{"formula": "anti-ReO3 Cu3N", "case": "biaxial ε_∥ = +2.25%, (001) plane", "xc": "PBEsol", "strain energy E_s [meV per atom]": 12.19, "average in-plane stress (tensile positive) [GPa]": 6.178}
{"formula": "MgYAg2 intermetallic", "sg": "P4/mmm, tetragonal", "xc": "PBEsol", "mean atomic volume [Å^3/atom]": 20.5}
{"formula": "tantalum vanadium nitride (TaV2N3)", "sg": "P4/mmm, tetragonal", "case": "in the unit cell of TaNb2N3", "xc": "WC", "net spin moment [μ_B/atom]": 0.09}
{"formula": "In4P2AsSb", "sg": "P3m1", "case": "at 2 GPa", "xc": "PBEsol", "remark": "without LO-TO splitting", "highest Γ-point phonon frequency [1/cm]": 323}
{"formula": "Ti6Ga2C", "sg": "P4/mmm", "xc": "HSE06", "D(E) averaged from about 0.2 eV below to about 0.2 eV above E_F [states/eV per atom]": 0.636}
{"formula": "BeCd3S2Se2", "sg": "R3m", "case": "+1% biaxial strain in the (10-10) plane, other dimensions held", "xc": "GW (G₀W₀@r²SCAN)", "calculated band gap [eV]": 1.83}
{"formula": "Sc2MnNi2Sn", "sg": "P-3m1", "case": "on the lattice of Sc2MnRu2Sn", "xc": "PBEsol+SOC", "net spin moment [μ_B/atom]": 0.65}
{"formula": "HfNiZn2 intermetallic", "sg": "F-43m, cubic", "xc": "LDA", "D(E) averaged from about 0.2 eV below to about 0.2 eV above E_F [states/eV per atom]": 0.406, "average Fermi velocity [10⁵ m/s]": 3.993, "isotropic shear modulus μ (Hill approximation) [GPa]": 43.29, "E_Hill [GPa]": 119.0, "stiffness matrix element C11 [GPa]": 185.1, "stiffness matrix element C12 [GPa]": 145.4}
{"formula": "scandium zirconium titanium phosphide (ScZrTi2P2)", "sg": "I4mm, tetragonal", "xc": "HSE06", "remark": "without LO-TO splitting", "highest Γ-point phonon frequency [1/cm]": 384}
{"formula": "magnesium tantalum niobium nitride (Mg3TaNb2N6)", "sg": "C2/m, monoclinic", "xc": "r²SCAN", "D(E) averaged from about 0.4 eV below to about 0.4 eV above E_F [states/eV per atom]": 0.324, "mixing enthalpy with respect to R-3m MgTaN2 and R-3m MgNbN2 [meV per atom]": -5.169}
{"formula": "antifluorite Mg2Si", "xc": "PBEsol+D3(BJ)", "lowest zone-centre optic mode frequency (negative when imaginary) [1/cm]": 274.0}
{"formula": "Cs4TeSe", "sg": "P4/mmm, tetragonal", "xc": "PBEsol+D3(BJ)-ATM", "stiffness matrix element C33 [GPa]": 23.01, "stiffness matrix element C44 [GPa]": 3.92, "ν_VRH": 0.356, "longitudinal wave velocity of the polycrystalline aggregate [km/s]": 2.211, "transverse acoustic velocity v_T in polycrystalline form [km/s]": 1.046, "Debye characteristic temperature from elastic data [K]": 95.87}
{"formula": "Zn3Mg3S4Se2", "sg": "P3m1, trigonal", "xc": "SCAN", "calculated E_g^dir [eV]": 2.269}
{"formula": "Mg2SiGeAs4", "sg": "I-4, tetragonal", "xc": "HSE06", "mean atomic volume [Å^3/atom]": 24.1}
{"formula": "Ge5STe4", "sg": "C2/m, monoclinic", "xc": "r²SCAN", "calculated E_g^dir [eV]": 0.203}
{"formula": "Ba2Te2SeS", "sg": "P1, triclinic", "xc": "optB88-vdW", "remark": "doubtful: the k-mesh, or the interpolation on it, may be too coarse", "electron effective mass [mₑ]": 0.10}
{"formula": "potassium platinum chloride (K2PtCl4)", "sg": "P4/mmm, tetragonal", "xc": "HSE06@PBE", "calculated band gap [eV]": 3.21}
{"formula": "cadmium mercury zinc selenide (CdHgZn3Se5)", "sg": "Imm2, orthorhombic", "xc": "PBEsol", "remark": "without LO-TO splitting", "highest Γ-point phonon frequency [1/cm]": 225}
{"formula": "Sn3Mg4GeP8", "sg": "P1, triclinic", "xc": "PBEsol", "remark": "doubtful: two programs disagree under PBEsol", "formation enthalpy [eV atom⁻¹]": -0.29}
{"formula": "B2NP", "sg": "R3m, rhombohedral", "xc": "PET-OMat-S (machine-learned potential)", "isotropic shear modulus μ (Hill approximation) [GPa]": 172.8, "E_Hill [GPa]": 409.0, "stiffness matrix element C11 [GPa]": 405.0, "stiffness matrix element C12 [GPa]": 107.4, "stiffness matrix element C13 [GPa]": 84.10, "stiffness matrix element C33 [GPa]": 595.9}
{"formula": "WMo2S2Se4", "sg": "Cm", "xc": "B3LYP", "calculated band gap [eV]": 1.90}
{"formula": "Y2ScMg intermetallic", "sg": "P4mm, tetragonal", "xc": "HSE06", "remark": "without LO-TO splitting", "highest Γ-point phonon frequency [1/cm]": 245}
{"formula": "lanthanum nickel platinum silicide (La2NiPtSi2)", "sg": "Pc, monoclinic", "xc": "PBEsol", "D(E) averaged from about 0.4 eV below to about 0.4 eV above E_F [states/eV per atom]": 0.731, "isotropic shear modulus μ (Hill approximation) [GPa]": 35.85, "E_Hill [GPa]": 96.95, "largest normal-mode wavenumber at the simulation cell's Brillouin-zone center [1/cm]": 336.8, "mixing enthalpy with respect to I41md LaNiSi and I41md LaPtSi [meV per atom]": 0.418, "ν_VRH": 0.352}
{"formula": "Ta4CuAu2", "sg": "Cmmm", "xc": "HSE06", "D(E) averaged from about 0.2 eV below to about 0.2 eV above E_F [states/eV per atom]": 0.520, "isotropic shear modulus μ (Hill approximation) [GPa]": 102.4, "E_Hill [GPa]": 264.1, "ν_VRH": 0.289, "longitudinal wave velocity of the polycrystalline aggregate [km/s]": 4.555, "transverse acoustic velocity v_T in polycrystalline form [km/s]": 2.480}
{"formula": "AlIn2N2As", "sg": "P3m1, trigonal", "xc": "r²SCAN", "mean atomic volume [Å^3/atom]": 17.5}
{"formula": "zinc selenide (ZnSe)", "sg": "P3m1, trigonal", "lab value": "ZnSe (zinc blende, F-43m): highest zone-centre phonon = 205 cm⁻¹ (powder, 300 K, Raman scattering)", "xc": "PBEsol", "remark": "without LO-TO splitting", "highest Γ-point phonon frequency [1/cm]": 244}
{"formula": "rhombohedral NbKO3", "case": "biaxial ε_∥ = +2%, (11-20) plane", "lab value": "unstrained NbKO3 (Amm2): electronic permittivity = 4.69, refractive index = 2.21 (single crystal)", "xc": "r²SCAN", "lowest zone-centre optic mode frequency (negative when imaginary) [1/cm]": 163.8, "mean high-frequency relative permittivity": 4.659, "mean long-wavelength refractive index": 2.159}
{"formula": "Sr6Ag3Al2Sn intermetallic", "sg": "C2, monoclinic", "xc": "r²SCAN", "mean Al–neighbor distance (2 nearest neighbors) [angstrom]": 2.685, "mean Sn–neighbor distance (2 nearest neighbors) [angstrom]": 2.904}
{"formula": "Cd5OSe4", "sg": "I-4m2, tetragonal", "xc": "SevenNet-l3i5 (machine-learned potential)", "formation enthalpy [eV atom⁻¹]": -0.66}
{"formula": "Zn4PbSe3Te2", "sg": "R3m, rhombohedral", "xc": "r²SCAN", "formation enthalpy [eV atom⁻¹]": -0.61}
{"formula": "ZnCdO2", "sg": "P4/mmm", "case": "+2.4% uniaxial strain along [001]", "xc": "vdW-DF2", "mean atomic volume [Å^3/atom]": 13.0}
{"formula": "scandium gallium nitride (Sc2GaN3)", "sg": "P-3m1, trigonal", "case": "biaxial ε_∥ = -1%, (0001) plane", "xc": "r²SCAN", "unit-cell parameter a [angstrom]": 3.112, "c [angstrom]": 7.590, "density [g/cm^3]": 5.261, "average nearest-neighbor distance [angstrom]": 2.185, "minimum first-shell coordination distance d_min of N [angstrom]": 2.152, "longest N–neighbour distance in the first coordination sphere [angstrom]": 2.229}